crystal  space group  case  experiment  method  remark  calculated band gap [eV]
vacancy-ordered double perovskite Cs2TeI6  -  after r2SCAN+rVV10 structural relaxation  optical gap = 1.59 eV (UV-vis reflectance)  DD-RSH-CAM with spin-orbit coupling  -  2.1
NaInTe2  I4/mcm  on the r2SCAN+rVV10 structure  -  DD-r2SCANH with spin-orbit coupling  -  1.5
K3NaSn3Se8  P4/nbm  on the r2SCAN+rVV10 structure  K3NaSn3Se8 (tetragonal): band gap = 2.2 eV  LC-ωPBE  -  7.1
orthorhombic CdSb  Pbca  after r2SCAN+rVV10 structural relaxation  band gap = 0.5 eV  evGW0  -  0.5
K3Ta2AsSe11  Cc  -  -  HSEsol  -  2.0
monoclinic CeWO4Cl  Pc  structure from r2SCAN with a Hubbard U correction  -  HSE06  -  2.8
rhombohedral SbAs  R3m  after r2SCAN+rVV10 structural relaxation  band gap = 0 eV (metallic, no gap)  mBJ  -  0.0
tetragonal HgCl  I4/mmm  -  band gap = 3.5 eV  RPBE  it relaxed far from the starting structure  3.6
CsYZnSe3  Cmcm  on the r2SCAN+rVV10 structure  optical gap = 2.41 eV (orthorhombic, (010) face)  G0W0@PBE  -  3.6
rhombohedral NaInSe2  R-3m  -  -  HSEsol  -  1.8
rhombohedral Bi2Te3  R-3m  after r2SCAN+rVV10 structural relaxation  band gap = 0.13 eV (298 K)  G0W0@PBE  -  0.8
orthorhombic CsYCdSe3  Cmcm  after r2SCAN+rVV10 structural relaxation  optical gap = 2.54 eV (for light along the 11.1 Å axis, at an unstated temperature, by optical absorption, on a single crystal)  DD-RSH-CAM with spin-orbit coupling  -  3.7
monoclinic B2S3  P2_1/c  -  B2S3 (phase not stated): band gap = 3.7 eV  HSE06  -  3.5
KBH4  P42/nmc  -  -  HSE06+D3  -  7.3
monoclinic Tl2Hg3S4  C2/c  -  optical gap = 2.05 eV (at an unstated temperature)  PBE0  -  3.2
cubic Li2ZnGe  F-43m  -  -  r2SCAN0  -  1.1
marcasite-type OsAs2  -  single point on the r2SCAN geometry  optical gap = 0.9 eV (300 K, direct)  LC-ωPBE  -  5.5
chalcopyrite CdGeAs2  I-42d  -  band gap = 0.52 eV (298 K)  HSEsol  -  0.5
tetragonal Cs2PdSe8  I4_1/acd  -  -  B3LYP  -  2.5
Na2Zn3(SeO3)4  C2/c  on the r2SCAN structure  -  r2SCAN0  -  6.1
Tl3PS4  Pnma  -  band gap = 2.0 eV (from S K emission and absorption edges, error 0.2 eV, X-ray emission and absorption)  optB88-vdW  -  2.0
B3 MgS  -  -  -  PBE0  -  5.2
defect chalcopyrite HgGa2Se4  I-4  -  band gap = 1.95 eV (single crystal, photoelectric measurements)  HSE06  -  1.9
CdI2-type GeI2  P-3m1  -  band gap = 2.59 eV (optical measurement)  r2SCAN0  -  3.5
spinel NiCr2O4  Fd-3m  -  optical gap = 1.8 eV (spinel, ceramic, 298 K, UV-Vis absorption)  r2SCANh  -  2.8
antifluorite Mg2Ge  Fm-3m  single point on the r2SCAN geometry  band gap = 0.57 eV  CAM-B3LYP  -  3.0
CsB3O5  P212121  -  optical gap = 7.42 eV (absorption edge)  optB86b-vdW  -  5.5
tetragonal perovskite BaTiO3  -  single point on the r2SCAN geometry  band gap = 3.3 eV (tetragonal)  PBE0  -  4.1
NaCl  -  -  band gap = 9.1 eV  optB88-vdW  -  5.2
LaPO4  P21/c  on the r2SCAN structure  optical gap = 8.0 eV (host exciton creation energy near 10 K)  HSE06 with spin-orbit coupling  -  7.5
tetragonal Zn3P2S8  P-4n2  -  band gap = 3.12 eV (optical)  PBE  -  2.4
tetragonal LaCuOS  P4/nmm  single point on the r2SCAN geometry  band gap = 3.1 eV (ZrCuSiAs type, direct)  r2SCANh  -  2.7